First-principles data

rev-vdW-DF2 predicts that a freestanding sheet of herzenbergite (tin(II) sulfide) (3-layer stack) has an electron affinity (EA) of 3.61 eV. Experimentally, SnS (Pnma) has an electron affinity of 3.65 eV (single crystal, 300 K, XPS and IPES).
PBE0@PBE gives a (110)-oriented zinc-blende SiGe surface (H-terminated 4.0 Å slab) an electron affinity (EA) of 2.21 eV.
TPSS gives a freestanding sheet of 2H-tin(IV) sulfide (2-layer stack) an electron affinity (EA) of 5.18 eV. When SnS2 (P-3m1) is measured, the electron affinity is 4.16 eV (single crystal, 300 K, slight surface contamination, possible band bending, XPS and IPES).
PBEsol gives the (11-20) surface of BaSrO2 (R-3m) (9.6 Å film) an electron affinity (EA) of 1.33 eV.
r2SCAN gives a (0001)-oriented hexagonal lanthanum(III) chloride surface (8.7 Å thick film) an electron affinity (EA) of 3.13 eV.
PBE gives the (100) surface of GeSiO4 (P-421m) (4.4 Å film) an electron affinity (EA) of 4.13 eV.
PBE+D3 gives a (11-20)-oriented ZnCdS2 surface (#156) (7.9 Å thick film) an electron affinity (EA) of 3.89 eV.
LDA gives a freestanding sheet of Ge5SiP6 (#8) (2-layer stack) an electron affinity (EA) of 4.38 eV.
PBEsol predicts that a (110)-oriented slab of Sc2YN3 (≈9-Å-thick layer, film plane {100} in the underlying cubic frame, outermost Y exchanged for In) has an electron affinity (EA) of 3.80 eV.
MS2 predicts that a (110)-oriented rock-salt tin monotelluride surface (9.1 Å thick film) has an electron affinity (EA) of 4.03 eV. When SnTe (cubic, Fm-3m) is measured, the electron affinity is 4.5 eV (298 K).
HSE03 predicts that a (11-20)-oriented wurtzite beryllium selenide surface (#186) (11.0 Å thick film) has an electron affinity (EA) of 2.71 eV.
PBE predicts that a (10-10)-oriented ScInS3 surface (#194) (14.4 Å thick film) has an electron affinity (EA) of 4.66 eV.
PBEsol predicts that a (100)-oriented GeSi5 surface (#44) (H-terminated 5.8 Å slab) has an electron affinity (EA) of 3.43 eV.
HSE06 gives a neutral Sn vacancy in a sheet of ZrSnSe4 (36-atom cell) an electron affinity (EA) of 5.60 eV.
MS2 predicts that the (010) surface of CsRbSiBrI5 (Imm2) (7.9 Å film) has an electron affinity (EA) of 4.72 eV.
SCAN gives a (10-10)-oriented wurtzite gallium(III) arsenide surface (13.7 Å thick film) an electron affinity (EA) of 3.96 eV. Experiment gives GaAs (F-43m) an electron affinity of 4.07 eV (300 K).
PBE gives gallium replacing cadmium in a sheet of cadmium(II) iodide (1/12 substitution) an electron affinity (EA) of 5.17 eV.
LDA gives a freestanding sheet of α-germanium monoselenide (2-layer stack) an electron affinity (EA) of 3.74 eV. When GeSe (Pnma) is measured, the electron affinity is 4.27 eV (ionisation energy less the band gap).
PBE gives a (110)-oriented cubic boron arsenide surface (#216) (11.9 Å thick film) an electron affinity (EA) of 4.92 eV.
r2SCAN gives a (100)-oriented slab of Na2CsBO3 (~9 Å thick) an electron affinity (EA) of 1.93 eV.
HSE06 gives a (10-10)-oriented SiGe5C6 surface (#157) (14.3 Å thick film) an electron affinity (EA) of 4.13 eV.
PBEsol predicts that a (101)-oriented tetragonal cuprous mercuric iodide surface (10.8 Å thick film) has an electron affinity (EA) of 4.18 eV.
PBEsol gives the (001) surface of CaF2 (Pnma) (7.0 Å film) an electron affinity (EA) of 1.27 eV.
PBE gives a (100)-oriented AlIn2As3 surface (#119) (10.5 Å thick film) an electron affinity (EA) of 4.11 eV.
PBEsol predicts that the (001) surface of moganite (SiO2) (C2/c) (13.7 Å film) has an electron affinity (EA) of 4.78 eV. In experiments on SiO2 (phase not stated), the electron affinity is 0.9 eV.
PBE gives a (0001)-oriented ilmenite-type zinc metastannate surface (#148) (19.1 Å thick film) an electron affinity (EA) of 5.31 eV.
PBE0@PBE predicts that the (100) surface of Ga2Al3As5 (Imm2) (6.1 Å film) has an electron affinity (EA) of 4.43 eV.
PBE predicts that the (11-20) surface of LiCrPBr (P3m1) (5.3 Å film) has an electron affinity (EA) of 4.39 eV.
PBE+D3(BJ) predicts that a freestanding sheet of germanium phosphide (#12) (2-layer stack) has an electron affinity (EA) of 4.21 eV.
r2SCAN predicts that a freestanding sheet of 3R-molybdenum ditelluride (#160) (1-layer slab) has an electron affinity (EA) of 3.81 eV. In experiments on MoTe2 (P63/mmc), the electron affinity is 4.14 eV (film, 5.6 nm, UPS valence edge combined with the Tauc gap).
PBE predicts that a (100)-oriented CdKSb surface (#129) (19.2 Å thick film) has an electron affinity (EA) of 2.91 eV.
PBE predicts that a (010)-oriented Zn3CdO4 surface (#8) (8.3 Å thick film) has an electron affinity (EA) of 4.89 eV.